First-principles data

compound; space group; case; functional; remark; result; experiment
CaCu3B; No. 187; -; DFT (PBEsol); -; B0 94 GPa; -
AgTlSnCl3F3; No. 1; -; r2SCAN meta-GGA; -; conduction-band effective mass 1.18 m_0; -
V2SiMoC4; No. 156; -; PET-OMat-S (machine-learned potential); without LO-TO splitting; maximum zone-center phonon frequency (no LO-TO splitting) 742 cm⁻¹; -
Ni4BP; No. 123; -; mBEEF; -; enthalpy of formation -0.31 eV atom⁻¹; -
WMoPt4; P4/mmm; +2.4% uniaxial strain along [001], other dimensions held; DFT (PBEsol); without LO-TO splitting; maximum zone-center phonon frequency (no LO-TO splitting) 224 cm⁻¹; -
BaSrPt2Ga2Sn4; No. 38; -; PET-OMat-S (machine-learned potential); -; lowest optical phonon frequency at Γ (imaginary shown as negative) 55.38 cm⁻¹; -
RbNbSe3; No. 36; +1% biaxial strain in the (001) plane; HSE06 hybrid DFT; -; calculated bandgap energy 0.54 eV; -
TiCu2; No. 191; -; r2SCAN+SOC; -; calculated bandgap energy 0.00 eV; -
TaPd2; Immm; -; r2SCAN meta-GGA; without LO-TO splitting; maximum zone-center phonon frequency (no LO-TO splitting) 206 cm⁻¹; -
Ru3PdAl4; Pmmm; -; HSEsol; -; electronic density of states near the Fermi level (within about 0.2 eV) 0.229 states/eV per atom; -
ruthenium sesquisilicide; No. 194; -; HSE06 hybrid DFT; -; mean atomic volume 14.5 Å^3/atom; Ru2Si3 (P-4c2): volume 13.47 Å³/atom (diffraction)
ε1-copper germanide; -; -1.5% uniaxial strain along [001], other dimensions held; DFT (PBEsol); -; "electronic density of states near the Fermi level (within about 0.2 eV) 0.267 states/eV per atom; E_strained − E_unstrained 1.735 meV atom⁻¹; longitudinal stress in uniaxial tension (+) or compression (−) -3.215 GPa"; -
VTiSi; No. 139; -; MACE-MPA-0 (machine-learned potential); -; mean atomic volume 14.5 Å^3/atom; -
CuInTe2; I-42d; -; DFT (PBEsol); -; "isotropic shear modulus μ (Hill approximation) 20.83 GPa; Hill-averaged Young's modulus 54.98 GPa; single-crystal elastic constant C11 68.42 GPa; single-crystal elastic constant C12 42.70 GPa; single-crystal elastic constant C13 42.08 GPa; single-crystal elastic constant C33 67.71 GPa"; Young's modulus 64 GPa (chalcopyrite, ultrasound)
CdZn7Se2Te6; No. 25; -; DFT-LDA; -; calculated lowest direct bandgap 0.696 eV; -
In5N3Sb2; R-3m; -; PET-OMat-S (machine-learned potential); -; B0 70 GPa; -
Ti2VSi6; No. 21; -; DFT (PBEsol); -; "electronic density of states near the Fermi level (within about 0.2 eV) 0.343 states/eV per atom; isotropic shear modulus μ (Hill approximation) 139.7 GPa; Hill-averaged Young's modulus 326.7 GPa; Hill-averaged Poisson ratio 0.170; polycrystalline longitudinal elastic wave velocity vl 8.970 km/s; aggregate shear-wave velocity VS 5.658 km/s"; -
B2Al4P3As3; No. 156; -; DFT (PBEsol); doubtful: the gap is so narrow that the bands may be inverted; conduction-band effective mass 0.19 m_0; -
MgCu2Zn2O5; No. 160; -; SevenNet-l3i5 (machine-learned potential); without LO-TO splitting; maximum zone-center phonon frequency (no LO-TO splitting) 512 cm⁻¹; -
Mn2FeB2; No. 65; -; DFT (PBEsol); -; lowest optical phonon frequency at Γ (imaginary shown as negative) 192.8 cm⁻¹; -
V6RuMo; P4/mmm; -; HSE06 hybrid DFT; doubtful: it includes the strain energy of another functional's geometry; enthalpy of formation -0.25 eV atom⁻¹; -
Mg2YSi2; No. 139; -; DFT (PBEsol); -; mean atomic volume 19.7 Å^3/atom; -
Ga2PSb; No. 160; -2.4% uniaxial strain along [0001]; r2SCAN+SOC; -; electronic density of states near the Fermi level (within about 0.2 eV) 0.018 states/eV per atom; -
CdHg2S3; No. 1; -; r2SCAN+D3(BJ); -; mean atomic volume 22.7 Å^3/atom; -
ScSbNi2O6; No. 146; -0.5% biaxial strain in the (11-20) plane; r2SCAN meta-GGA; not the ground state; mean atomic volume 10.8 Å^3/atom; -
Cs3RbCu2P2; No. 6; -1.2% biaxial strain in the (100) plane; DD-RSH-CAM; -; calculated bandgap energy 2.02 eV; -
W6IrAl; Pm-3; -; r2SCAN+SOC; -; enthalpy of formation -0.05 eV atom⁻¹; -
HfSnS3Se; No. 6; on the lattice of TiSnS3Se; DFT-LDA; -; electronic density of states near the Fermi level (within about 0.2 eV) 0.198 states/eV per atom; -
PbB2O3F2; No. 157; -; rVV10; -; "isotropic shear modulus μ (Hill approximation) 57.22 GPa; Hill-averaged Young's modulus 138.0 GPa; single-crystal elastic constant C11 227.4 GPa; single-crystal elastic constant C12 57.43 GPa; single-crystal elastic constant C13 26.98 GPa; single-crystal elastic constant C33 96.16 GPa"; -
Ge3La2S6; R3m; -; HSE06 hybrid DFT; -; calculated bandgap energy 0.00 eV; -
In4As2PSb; No. 82; +2% biaxial strain in the (001) plane, other dimensions held; GFN1-xTB (tight binding); -; "E_strained − E_unstrained 8.043 meV atom⁻¹; average of the two in-plane principal stresses (tension taken as positive) 2.110 GPa"; -
CaAgCdSi2; I-4m2; -; DFT (PBEsol); -; "electronic density of states near the Fermi level (within about 0.2 eV) 0.189 states/eV per atom; isotropic shear modulus μ (Hill approximation) 43.56 GPa; Hill-averaged Young's modulus 110.2 GPa; single-crystal elastic constant C11 134.1 GPa; single-crystal elastic constant C12 37.92 GPa; single-crystal elastic constant C13 52.00 GPa"; -